Computed values

Co [Fm-3m] by LAK → electronic density of states near the Fermi level (within about 0.4 eV) 0.618 states/eV per atom, spin polarization near the Fermi level -61.54 %, max. atomic spin moment m_s 1.924 μB; vs experimental value: Co (cubic close-packed (fcc), nanocrystalline, Fm-3m): ordered moment = 1.8 μB (film, 21.6 nm, for Co, 300 K, SQUID magnetometry)
In3GaAs2Sb2 [Pm] by DFT-r2SCAN → electronic density of states near the Fermi level (within about 0.4 eV) 0.363 states/eV per atom
WVS4 [P-6m2] by DFT-r2SCAN → electronic density of states near the Fermi level (within about 0.4 eV) 0.159 states/eV per atom, spin polarization near the Fermi level -37.63 %, max. atomic spin moment m_s 0.843 μB
white tin (tin), substitutional Al impurity, 12.5% Al doping by DFT (LDA) → electronic density of states near the Fermi level (within about 0.4 eV) 0.454 states/eV per atom
TaMoS2Se2 [P-6m2], neutral Se antisite on the Mo site, 24-atom simulation cell by PBE+rVV10L → electronic density of states near the Fermi level (within about 0.4 eV) 0.520 states/eV per atom
YSc5N6 [P-3m1], neutral H interstitial, 36-atom cell by DFT (LDA) → electronic density of states near the Fermi level (within about 0.4 eV) 0.064 states/eV per atom
C54 titanium disilicide [Fddd] by DFT-PBEsol → electronic density of states near the Fermi level (within about 0.4 eV) 0.356 states/eV per atom
Zr2CuSe4 [I41/amd], neutral Cu vacancy, 28-atom simulation cell by DFT-PBE → electronic density of states near the Fermi level (within about 0.4 eV) 0.340 states/eV per atom
MnP-type rhodium germanide, neutral Rh antisite on the Ge site, 32-atom simulation cell by DFT-r2SCAN → electronic density of states near the Fermi level (within about 0.4 eV) 0.478 states/eV per atom
cubic niobium-tin, neutral Sn antisite on the Nb site, 32-atom simulation cell by optB88-vdW → electronic density of states near the Fermi level (within about 0.4 eV) 0.936 states/eV per atom
HfZrN2 [P-6m2] by DFT-PBEsol → electronic density of states near the Fermi level (within about 0.4 eV) 0.265 states/eV per atom
TlBi2 [P6/mmm], Ge substituting for Tl, 1 in 12 by SCAN (remark: doubtful) → electronic density of states near the Fermi level (within about 0.4 eV) 0.440 states/eV per atom
FeCoSi4 [R-3m] by DFT-r2SCAN → electronic density of states near the Fermi level (within about 0.4 eV) 0.549 states/eV per atom
TaNbC2 [P-6], Pb substituting for Ta (3-fold site), 11.1% Pb by DFT-PBEsol → electronic density of states near the Fermi level (within about 0.4 eV) 0.415 states/eV per atom
Zr2CSi [Pmc21] by DFT-PBEsol → electronic density of states near the Fermi level (within about 0.4 eV) 0.305 states/eV per atom
Si4Ge3C [P-43m] by DFT-r2SCAN → electronic density of states near the Fermi level (within about 0.4 eV) 0.051 states/eV per atom
BaMg14Ga [Amm2], Sn substituting for Mg (site 2 of 7), 7.14% Sn doping by DFT-PBE → electronic density of states near the Fermi level (within about 0.4 eV) 0.467 states/eV per atom
Hf2GaSb3 [P-4m2], neutral Sb antisite on the Hf site, 24-atom simulation cell by DFT-PBEsol → electronic density of states near the Fermi level (within about 0.4 eV) 0.398 states/eV per atom
MoSiC2 [P-4m2], Sb substituting for Mo, 1/8 substitution by DFT-PBE → electronic density of states near the Fermi level (within about 0.4 eV) 0.604 states/eV per atom
WMo3N4 [P-3m1], neutral W vacancy, 32-atom simulation cell by DFT-PBE (remark: doubtful: the average over energy may be far from the value at the Fermi level itself, and can even change the other way) → electronic density of states near the Fermi level (within about 0.4 eV) 0.399 states/eV per atom
rutile-type iridium oxide, neutral interstitial H atom, 24-atom simulation cell by DFT-PBEsol → electronic density of states near the Fermi level (within about 0.4 eV) 0.437 states/eV per atom
HfTi3Si4 [Pm], Zr substituting for Hf, 1/4 substitution by DFT-PBE → electronic density of states near the Fermi level (within about 0.4 eV) 0.401 states/eV per atom
Hf4CN3 [I4/mmm], neutral C self-interstitial, 32-atom simulation cell by DFT-r2SCAN → electronic density of states near the Fermi level (within about 0.4 eV) 0.213 states/eV per atom
ThCr2Si2-type BaRu2As2 [I4/mmm] by DFT-PBE → electronic density of states near the Fermi level (within about 0.4 eV) 0.413 states/eV per atom
Sn4S5Te2Se, ultrathin sheet by DFT-PBEsol → electronic density of states near the Fermi level (within about 0.4 eV) 0.172 states/eV per atom
Ti2AlN3 [P-1] by DFT-PBE → electronic density of states near the Fermi level (within about 0.4 eV) 0.279 states/eV per atom
TaTi3Si4 [Pmmm], neutral Ti vacancy (site 1 of 3), 32-atom cell by DFT-r2SCAN → electronic density of states near the Fermi level (within about 0.4 eV) 0.535 states/eV per atom
ditungsten boride [I4/mcm], neutral interstitial H atom, 24-atom simulation cell by DFT-PBEsol → electronic density of states near the Fermi level (within about 0.4 eV) 0.521 states/eV per atom
Hf3Zr2N5 [Immm], C substituting for N (site 3 of 3), 20% C doping by revTPSS → electronic density of states near the Fermi level (within about 0.4 eV) 0.289 states/eV per atom
dhcp aluminum, substitutional B impurity (site 2 of 2), 1/36 substitution by PBE+rVV10L → electronic density of states near the Fermi level (within about 0.4 eV) 0.400 states/eV per atom
Au4Al5Zn3 [P-42m], neutral interstitial O atom, 24-atom simulation cell by DFT-r2SCAN → electronic density of states near the Fermi level (within about 0.4 eV) 0.306 states/eV per atom
potassium hexachlorotungstate(IV) [Fm-3m], neutral Cl self-interstitial, 36-atom simulation cell by DFT-PBEsol → electronic density of states near the Fermi level (within about 0.4 eV) 0.692 states/eV per atom